First-principles data

GeSi3O8 [P3], at 1.5 GPa; r2SCAN+D3(BJ); theoretical E_g (direct) 5.526 eV
BaSrTi2O6 [P4mm], -0.8% biaxial strain in the (001) plane; PBE0+D3(BJ)-ATM; theoretical E_g (direct) 4.133 eV [measured: BaSrTi2O6 (alloy, Pm-3m): smallest direct gap 3.96 eV (film, optical transmittance)]
MgGeO2 [C2/m]; HSE06@PBE; theoretical E_g (direct) 4.117 eV
tetragonal BaO2; DFT-r2SCAN; theoretical E_g (direct) 2.672 eV
ScGa2AlO6 [R3], under biaxial strain of -1% in the (0001) plane; PBEsol0; theoretical E_g (direct) 6.951 eV
Ce2ZrO6 [I4/mmm]; DFT-PBE; theoretical E_g (direct) 1.965 eV
YSc2InN4 [P4mm], under biaxial strain of -1.5% in the (001) plane; DFT-r2SCAN; theoretical E_g (direct) 0.793 eV
MgGaAlO4 [Imma]; HSE06@PBE; theoretical E_g (direct) 5.693 eV
Mo2SSeTe2 [P3m1], -2% biaxial strain in the (0001) plane; PBE0; theoretical E_g (direct) 1.423 eV
SrO [Fm-3m], on the lattice of BaO; DFT-HSE06; theoretical E_g (direct) 3.933 eV [measured: unstrained SrO (NaCl structure, Fm-3m): smallest direct gap 5.79 eV (2 K, at X)]
Al2PAs [P3m1], -3% [0001] uniaxial strain; GW (G0W0@PBE); theoretical E_g (direct) 2.474 eV
SnSi2C3 [P3m1]; DFT-PBEsol; theoretical E_g (direct) 2.404 eV
alpha-quartz SiO2 [P3121], +2.4% biaxial strain in the (0001) plane; DFT-r2SCAN; theoretical E_g (direct) 6.707 eV [measured: unstrained SiO2 (P42/mnm): optical gap 8.75 eV (single crystal, 290 K, optical absorption threshold)]
MgZnO2 [P3m1], +2% [0001] uniaxial strain; HSE06@PBE; theoretical E_g (direct) 3.337 eV [measured: MgZnO2 (alloy, P63mc): band gap 4.5 eV (film)]
GeSe, sheet, on the lattice of SnSe; DFT-PBEsol; theoretical E_g (direct) 1.458 eV
AgHgPS3 [Cc]; HSE06@PBE; theoretical E_g (direct) 2.245 eV
Li2H2SeO5 [P21], -2.4% [001] uniaxial strain; DFT-PBE; theoretical E_g (direct) 4.161 eV
In2GaYN4 [Pm]; DFT-HSE06; theoretical E_g (direct) 1.740 eV
Sc2CH2 [I-4m2]; rSCAN; theoretical E_g (direct) 1.731 eV
WSSe, freestanding sheet; PBE0@PBE; theoretical E_g (direct) 2.869 eV
MgZn6O7 [Imm2], under biaxial strain of +2% in the (001) plane; DFT-PBE; theoretical E_g (direct) 0.851 eV
3R-MoSSe [R3m]; PBE0@PBE; theoretical E_g (direct) 2.879 eV
B2NP [P3m1], +1% [1-100] uniaxial strain; B3PW91; theoretical E_g (direct) 2.301 eV
BiScO3 [R3c], -0.5% biaxial strain in the (0001) plane; mBJ; theoretical E_g (direct) 4.043 eV